Cu₆Hg₃As₄S₁₂ (R3), uniaxially strained by +0.5% along [0001] by PBE → a 13.93 Å, unit-cell edge length c 9.506 Å, density 5.197 g/cm³, average nearest-neighbor distance ⟨dNN⟩ 2.344 Å, distance from sulfur to the closest atom in its first coordination shell 2.293 Å, distance from sulfur to the furthest atom in its first coordination sphere 2.622 Å; vs experimental value: unstrained Cu6Hg3As4S12 (R3): a = 13.73, c = 9.329 Å (diffraction); unstrained Cu6Hg3As4S12 (aktashite, R3): density = 5.5 g/cm³ (experimental density)
aluminium phosphate (AlPO₄) (I4̄) by PBEsol → a 5.051 Å, unit-cell edge length c 7.417 Å, density 2.140 g/cm³; vs experimental value: AlPO4 (berlinite, P3121): density = 2.57 g/cm³
ordered W₀.₂₅Mo₀.₇₅N (P6̄m2), uniaxially strained by -4.5% along [0001] by PBEsol → a 2.874 Å, unit-cell edge length c 10.84 Å, density 11.30 g/cm³, average nearest-neighbor distance ⟨dNN⟩ 2.125 Å, distance from molybdenum to the closest atom in its first coordination shell 2.120 Å, distance from molybdenum to the furthest atom in its first coordination sphere 2.187 Å
Fe₂Co₃Cu₃ (P4̄m2) by PBE → a 3.622 Å, unit-cell edge length c 7.027 Å, density 8.630 g/cm³, average nearest-neighbor distance ⟨dNN⟩ 2.505 Å
K₃NaCrCl₆ (R3̄m) by r2SCAN → a 12.71 Å, unit-cell edge length c 6.786 Å, density 2.125 g/cm³, average nearest-neighbor distance ⟨dNN⟩ 2.702 Å, distance from chlorine to the closest atom in its first coordination shell 2.524 Å, distance from chlorine to the furthest atom in its first coordination sphere 2.524 Å
InAlO₃ (P6₃/mmc), biaxially strained by -0.5% in the (0001) plane by PBEsol → a 3.239 Å, unit-cell edge length c 11.96 Å, density 5.800 g/cm³, average nearest-neighbor distance ⟨dNN⟩ 1.937 Å, distance from indium to the closest atom in its first coordination shell 2.171 Å, distance from indium to the furthest atom in its first coordination sphere 2.171 Å
ordered MoS₀.₅Se₀.₂₅Te₁.₂₅ (P3m1) by rev-vdW-DF2 → a 3.411 Å, unit-cell edge length c 27.00 Å, density 7.109 g/cm³, average nearest-neighbor distance ⟨dNN⟩ 2.602 Å, distance from selenium to the closest atom in its first coordination shell 2.552 Å, distance from selenium to the furthest atom in its first coordination sphere 2.552 Å
WMo3Te8 (P-6m2), -2.4% biaxial strain in the (0001) plane by rev-vdW-DF2 → a 3.450 Å, unit-cell edge length c 28.51 Å, density 8.437 g/cm³, average nearest-neighbor distance ⟨dNN⟩ 2.719 Å, distance from tungsten to the closest atom in its first coordination shell 2.724 Å, distance from tungsten to the furthest atom in its first coordination sphere 2.724 Å